wurtzite boron phosphide (space group P63mc) was studied in r2SCAN, where its softest optical mode frequency at q = 0 (negative if unstable) equals 223.9 cm⁻¹, its average electronic part of the relative permittivity equals 8.677, its static refractive index n(0) averaged over directions equals 2.946 and its birefringence n∥ − n⊥ relative to the optic axis equals 0.086. Experiment gives BP (F-43m) an electronic permittivity of 7.8 (300 K) and a refractive index of 3.34 (at 458 nm, 298 K, Brewster angle). Within DSH, BiScOS2 (space group Ima2) is found to have a calculated band-gap energy of 1.89 eV. Within DD-PBE0, PtS2Cl2 (space group C2/m) (+0.8% uniaxial strain along [010]) is found to have a calculated band-gap energy of 1.26 eV. Mo2PdIr5 (space group Amm2) was studied in PET-OMAD-S (machine-learned potential), where its bulk modulus B0 equals 337 GPa. InAlGaAs2Sb (space group Cm) was studied in MACE-MPA-0 (machine-learned potential), where its G_VRH equals 23.34 GPa, its Young's modulus (Voigt–Reuss–Hill average) equals 60.75 GPa, its highest Γ-point phonon frequency of the simulation cell equals 330.7 cm⁻¹, its E_mix (ref. InGa2As2Sb and InAl2As2Sb, both Cm) equals 5.270 meV/atom, its Poisson's ratio from the Hill-averaged bulk and shear moduli equals 0.301 and its Vickers hardness (empirical model) equals 3.525 GPa. Within WC, Cu2Nb (space group P6/mmm) is found to have an enthalpy of formation of -0.03 eV atom⁻¹. Within PET-MAD-S 1.6 (machine-learned potential), Ga7P2As3Sb2 (space group R3m) is found to have a G_VRH of 38.99 GPa, a Young's modulus (Voigt–Reuss–Hill average) of 96.73 GPa, an elastic constant C11 of 118.1 GPa, an elastic constant C12 of 35.70 GPa, an elastic constant C13 of 29.38 GPa and an elastic constant C33 of 134.0 GPa. TiGeO4 (space group I-4m2) (biaxially strained by -3.6% in the (110) plane, cell otherwise fixed) was studied in r2SCAN, where its average distance from each atom to its closest neighbor equals 1.854 Å, its minimum distance from Ti to its nearest neighbors equals 1.876 Å and its d_max from Ti to its first coordination shell equals 1.979 Å. Al4CuPtRh2 (space group R-3m) was studied in OFR2, where its enthalpy of formation equals -0.82 eV atom⁻¹. Within SevenNet-0 (machine-learned potential), NbGa (space group Cmcm) (remark: without LO-TO splitting) is found to have a highest Γ-point phonon frequency of 270 cm⁻¹. Ta2NbRu (space group P4/mmm) was studied in PET-OMAD-S (machine-learned potential), where its volume equals 16.4 Å3/atom. ordered HgSe0.25Te0.75 (space group Pmm2) was studied in Stillinger-Weber (force field), where its softest optical mode frequency at q = 0 (negative if unstable) equals 38.81 cm⁻¹. Within PET-MAD-S 1.6 (machine-learned potential), GaInF4 (space group C2/c) (remark: without LO-TO splitting) is found to have a highest Γ-point phonon frequency of 593 cm⁻¹. Within r2SCAN, CaYZn2 (space group Fm-3m) is found to have an electrical resistivity at 300 K of 25.0 μΩ cm. Within MACE-MPA-0 (machine-learned potential), ordered AlAs0.2Sb0.8 (space group R3m) is found to have a softest optical mode frequency at q = 0 (negative if unstable) of 37.94 cm⁻¹. Within vdW-DF-C09, rock-salt CdS (space group Fm-3m) (+1.5% uniaxial strain along [001]) is found to have a volume of 20.1 Å3/atom. Experiment gives unstrained CdS (F-43m) a volume of 24.81 Å³/atom (diffraction). Within PBEsol, GaScSb2S6 (space group Pm) is found to have a vt (polycrystal) of 2.059 km/s and a ΘD (elastic) of 237.3 K. Sn2Ca3O7 (space group Cmmm) was studied in MACE-MPA-0 (machine-learned potential) (remark: without LO-TO splitting), where its highest Γ-point phonon frequency equals 822 cm⁻¹. Cs2AlCl5 (space group P4/mmm) was studied in r2SCAN (remark: doubtful), where its directionally averaged hole effective mass (harmonic mean) equals 1.949 m_e. Within r2SCAN, MoHf4 (space group R-3m) is found to have a basal-plane ρe-ph at 300 K of 38.03 μΩ cm, a 300 K lattice-scattering resistivity along c of 36.55 μΩ cm, an electron-phonon coupling strength λ of 0.474 and an electronic mean free path at T = 300 K of 4.571 nm. YKSe2 (space group P-3m1) was studied in PET-OMAD-S+D3(BJ) (machine-learned potential), where its volume equals 27.1 Å3/atom. Al2GaInN4 (space group P-42m) was studied in PBEsol on HSE06 bands + spin-orbit coupling, where its mean mobility of electrons over crystal directions at 300 K equals 1049 cm²/(V s), its μe in the basal plane at 300 K equals 1084 cm²/(V s), its c-axis component of the electron mobility tensor at 300 K equals 979.4 cm²/(V s), its orientation-averaged mobility of holes at 300 K equals 46.74 cm²/(V s), its hole mobility perpendicular to the c axis at 300 K equals 48.48 cm²/(V s) and its hole drift mobility μp (∥ c, T = 300 K) equals 43.27 cm²/(V s). Within PET-OMat-S (machine-learned potential), ScGe2SbTe5 (space group Cm) (remark: without LO-TO splitting) is found to have a highest Γ-point phonon frequency of 201 cm⁻¹. Within GFN1-xTB (tight binding), PtS (space group P42/m) (-0.75% biaxial strain in the (001) plane) (remark: without LO-TO splitting) is found to have a highest Γ-point phonon frequency of 375 cm⁻¹.